VCsBr₃ in P6₃/mmc by DFT (r2SCAN) -> volume per atom 32.1 Å³/atom [measured: volume = 31.36 Å³/atom (diffraction)]
B1 lanthanum phosphide by DFT (r2SCAN) -> volume per atom 28.0 Å³/atom [measured: volume = 27.18 Å³/atom (diffraction)]
Pt₅ScP in P4/mmm by DFT (r2SCAN) -> volume per atom 15.5 Å³/atom
Sr₂AsI in R3̄m by r²SCAN+rVV10 -> volume per atom 35.4 Å³/atom
ReCrK₂O₆ in Fm3̄m by DFT (r2SCAN) -> volume per atom 11.5 Å³/atom
TlLaCa₂ in I4̄ by r²SCAN+rVV10 -> volume per atom 35.6 Å³/atom
Li2TaN2F in Pmmn by DFT (r2SCAN) -> volume per atom 9.7 Å³/atom
sodium hexachlorotitanate(III) (Na₃TiCl₆) in P2₁/c by DFT (r2SCAN) -> volume per atom 22.9 Å³/atom
LiBeSb in P63mc by DFT (r2SCAN) -> volume per atom 16.9 Å³/atom [measured: volume = 16.78 Å³/atom (diffraction)]
SnY₂Se₅ in C2/m by r²SCAN+rVV10 -> volume per atom 29.0 Å³/atom
Fe₂MgF₆ in P1̄ by r²SCAN+U -> volume per atom 11.7 Å³/atom
AlLuCaO₄ in P4/nmm by DFT (r2SCAN) -> volume per atom 11.6 Å³/atom
Li8ON2 in R-3m by hybrid DFT (HSE06) -> volume per atom 8.3 Å³/atom
BaCdOTe in P63mc by HSEsol -> volume per atom 27.3 Å³/atom
digallium pentatelluride (Ga₂Te₅) in I4/m by r²SCAN+rVV10 -> volume per atom 31.4 Å³/atom
potassium tetrathiovanadate (K₃VS₄) in I4̄3m by r²SCAN+rVV10 -> volume per atom 27.1 Å³/atom [measured: K3VS4 (Pnma): volume = 27.56 Å³/atom (diffraction)]
BaSF in C2/m by r²SCAN+rVV10 -> volume per atom 22.3 Å³/atom [measured: volume = 22.68 Å³/atom (293 K, diffraction)]
KCuZrS3 in Cmcm by DFT (r2SCAN) -> volume per atom 21.6 Å³/atom
AuPd₅Eu₂H in Pmmm by DFT (r2SCAN) -> volume per atom 16.4 Å³/atom
RhIrO4 in Cmm2 by DFT (r2SCAN) -> volume per atom 10.5 Å³/atom
Ir3PdP in P4/nmm by DFT (r2SCAN) -> volume per atom 14.4 Å³/atom
GaVPd₂ in I4/mmm by DFT (r2SCAN) -> volume per atom 14.5 Å³/atom
SnTl₂Br₆ in Fm3̄m by r²SCAN+rVV10 -> volume per atom 31.2 Å³/atom
boron oxyfluoride (BOF) in P6₃ by r²SCAN+rVV10 -> volume per atom 9.6 Å³/atom
PdTa in P4/nmm by DFT (PBE) -> volume per atom 16.7 Å³/atom
KVBr3 in P21/c by DFT (r2SCAN) -> volume per atom 29.8 Å³/atom
LiBe2(BO3)F2 in P1 by r²SCAN+rVV10 -> volume per atom 9.4 Å³/atom
AlMgLi₂ in Fm3̄m by DFT (PBE) -> volume per atom 17.3 Å³/atom
Pu₃RaRb₄O₁₂ in Cm by r²SCAN+rVV10 -> volume per atom 18.9 Å³/atom
C5H5NBrCl in P21/m by r²SCAN+rVV10 -> volume per atom 12.1 Å³/atom [measured: volume = 12.97 Å³/atom (295 K, diffraction)]
Pd₂CsAs₂ in I4/mmm by DFT (r2SCAN) -> volume per atom 26.1 Å³/atom
GaFe₄CoO₈ in P2₁ by r²SCAN+U -> volume per atom 10.6 Å³/atom